DD-RSH-CAM with spin-orbit coupling run on AgCd2AlTe4 [I-42m] finished: computed E_gap = 1.9 eV
r²SCAN run on TiMn2Al5 [I4/mmm, No. 139] finished: computed E_gap = 0.0 eV
r²SCAN run on Nd4HgS2 [Cmcm, No. 63] (remark: 4f levels left out) finished: computed E_gap = 0.0 eV
evGW0 run on Ba2ZnS3 [Pnma, No. 62] finished: computed E_gap = 3.7 eV [observed: band gap 3.18 eV (powder, optical absorption spectrum)]
HSE run on SrW2O6 [C2/m, No. 12] finished: computed E_gap = 2.6 eV
an optimally tuned hybrid with spin-orbit coupling run on ordered Mg0.75Hg0.25Te [P-43m, No. 215] finished: computed E_gap = 2.1 eV
DD-r²SCANH with spin-orbit coupling run on zincblende gallium phosphide finished: computed E_gap = 2.3 eV [observed: band gap 2.26 eV (300 K)]
HSE run on CdRuO4 [P2/c, No. 13] finished: computed E_gap = 1.2 eV
r²SCANh run on Bi6MoO12 [P2_1, No. 4] finished: computed E_gap = 3.4 eV
HSE run on Zn4SeS3 [Pmm2] finished: computed E_gap = 3.0 eV
HSE run on BaSbO2Cl [Cmcm] finished: computed E_gap = 4.0 eV
r²SCAN run on Pr4InGe3 [Pmm2, No. 25] (remark: 4f levels left out) finished: computed E_gap = 0.0 eV
r²SCAN run on Sc2AlB6 [Pbam, No. 55] finished: computed E_gap = 0.0 eV
DD-r²SCANH with spin-orbit coupling run on BaSrHfZrO6 [F-43m, No. 216] finished: computed E_gap = 6.0 eV
G0W0 with spin-orbit coupling run on La2GaN3 [C2/c, No. 15] finished: computed E_gap = 2.6 eV
HSE run on yttrium indium oxide [Ibca, No. 73] finished: computed E_gap = 3.6 eV [observed: YInO3 (P63cm): band gap 3.8 eV (powder, diffuse reflectance edge)]
r²SCAN run on ytterbium(II) fluoride [P4_2/mnm, No. 136] finished: computed E_gap = 0.0 eV
HSE run on Bi4Fe3ScO12 [C2, No. 5] finished: computed E_gap = 3.5 eV
HSE run on ordered Cd0.8Zn0.2S [Cmc2_1, No. 36] finished: computed E_gap = 2.4 eV
HSE run on Ca2HgCdSe4 [I-42m, No. 121] finished: computed E_gap = 2.1 eV
r²SCAN run on pyrite-type GeN2 [Pa-3, No. 205] finished: computed E_gap = 2.9 eV
HSE run on KTmO2 [R-3m, No. 166] (remark: 4f levels left out) finished: computed E_gap = 5.7 eV
HSE run on CuPdS2 [C2/m, No. 12] finished: computed E_gap = 0.0 eV
HSE06+D3 run on CdAlBiTe [R3m] finished: computed E_gap = 0.9 eV